Calculated properties

Ba3 O9 Ta1 Zr2 (P4/mmm, No. 123) / SevenNet-0 (machine-learned potential) / lowest zone-center optical phonon frequency (negative if imaginary) 58.71 1/cm
L10 TiGa, uniaxial strain ε = -2.4% along [001] / r2SCAN / lowest zone-center optical phonon frequency (negative if imaginary) 210.4 1/cm
Al3 Ga1 In2 N6 (P3m1, No. 156) / PBEsol+D3(BJ) / orientationally averaged effective hole mass (harmonic average) 0.513 m0
Nb1 P2 Ta1 (P3m1, No. 156) / PBEsol (remark: doubtful) / mean density of states in a window of roughly ±0.2 eV centred on EF 0.416 states/eV per atom
NiAs-type CrSb (P63/mmc, No. 194), alternating spin-up and spin-down (0001) planes / SCAN / computed band gap 0.0 eV; vs lab value: CrSb (P63/mmc): band gap = 0 eV (metallic, no gap)
Fe1 Na4 O3 (Cc, No. 9), +2% [001] uniaxial strain, lateral dimensions fixed / PBEsol / maximum local spin moment 3.027 Bohr magnetons / elastic strain energy 1.258 meV atom⁻¹ / stress along the uniaxial loading direction (positive for tension) 1.354 GPa
Co1 Ni1 Si2 Ti2 (P21/m, No. 11) / PET-OMat-S (machine-learned potential) / volume 13 A^3/atom
Nb1 Te2 (Pa-3, No. 205) / PBE / mean density of states in a window of roughly ±0.4 eV centred on EF 1.273 states/eV per atom
Co1 Ru1 (P3m1, No. 156) / PBEsol / formation energy from the elements 0.1 eV/atom
F1 N1 Zr1 (F-43m, No. 216) / PBEsol / formation energy from the elements -2.4 eV/atom
Pd (Fm-3m) / TPSS / mean density of states in a window of roughly ±0.2 eV centred on EF 2.139 states/eV per atom / mean Fermi velocity ⟨vF⟩ 2.868 10⁵ m/s / Hill-averaged shear modulus GH 51.28 GPa / E_Hill 141.3 GPa / elastic stiffness c11 229.1 GPa / elastic stiffness c12 174.6 GPa; vs lab value: shear modulus = 48.1 GPa (293 K), Young's modulus = 124 GPa (298 K), C11 = 227.1 GPa (fcc, 298 K), C12 = 176 GPa (fcc, 298 K)
Mg1 O2 Zn1 (P3m1, No. 156), uniaxial strain ε = -1% along [0001] / PBE+U / computed band gap 2.4 eV; vs lab value: Mg1 O2 Zn1 (alloy, P63mc): band gap = 4.5 eV (film)